Mo2CoRu (I4/mmm) by DFT (r2SCAN) -> largest local spin moment inside an integration sphere 1.12 μ_B
Pt$_2$Si$_2$U (P4/nmm, tetragonal) by DFT (r2SCAN) -> largest local spin moment inside an integration sphere 2.45 μ_B [expt.: ordered moment = 1.67 μB (for U)]
NpPd$_2$Si$_2$ (I4/mmm, tetragonal) by DFT (r2SCAN) -> largest local spin moment inside an integration sphere 3.72 μ_B
HfMn$_2$ (P6$_3$/mmc, hexagonal) by DFT (r2SCAN) -> largest local spin moment inside an integration sphere 3.19 μ_B, E(best non-AM order) − E(best AM order) -79 meV per magnetic atom
Au$_2$CuF$_8$ (P$\bar{1}$, triclinic) by r2SCAN+U+rVV10 -> largest local spin moment inside an integration sphere 0.80 μ_B
Ga$_4$MnRu$_5$ (P4/mmm, tetragonal) by DFT (r2SCAN) -> largest local spin moment inside an integration sphere 3.23 μ_B
Ta3Mn8Al (P3m1) by DFT (r2SCAN) -> largest local spin moment inside an integration sphere 2.63 μ_B
CrGaNiO$_4$ (P4$_1$22, tetragonal) by r2SCAN+U -> largest local spin moment inside an integration sphere 2.43 μ_B, E(best non-AM order) − E(best AM order) -3.0 meV per magnetic atom
AgGd$_2$RbS$_4$ (Cmcm, orthorhombic) by r2SCAN+rVV10 -> largest local spin moment inside an integration sphere 6.96 μ_B, E(best non-AM order) − E(best AM order) -3.2 meV per magnetic atom
MnW$_4$ (I4/m, tetragonal) by DFT (r2SCAN) -> largest local spin moment inside an integration sphere 3.02 μ_B
Fe$_4$NbZr$_3$ (P4/mmm, tetragonal) by DFT (r2SCAN) -> largest local spin moment inside an integration sphere 1.67 μ_B
CoCr$_2$Se$_4$ (C2/m, monoclinic) by DFT (r2SCAN) -> largest local spin moment inside an integration sphere 2.81 μ_B
AlMn$_2$Pd$_3$ (P2/m, monoclinic) by DFT (r2SCAN) -> largest local spin moment inside an integration sphere 4.09 μ_B
Pd$_2$Rh$_3$V$_3$ (Immm, orthorhombic) by DFT (r2SCAN) -> largest local spin moment inside an integration sphere 1.26 μ_B
YbMn2Ge2 (I4/mmm) by DFT (r2SCAN) -> largest local spin moment inside an integration sphere 3.57 μ_B [expt.: ordered moment = 3.03 μB (powder, for Mn, 10 K, neutron diffraction)]
Tl3BiPu3Se8 (R-3m) by r2SCAN+rVV10 -> largest local spin moment inside an integration sphere 4.62 μ_B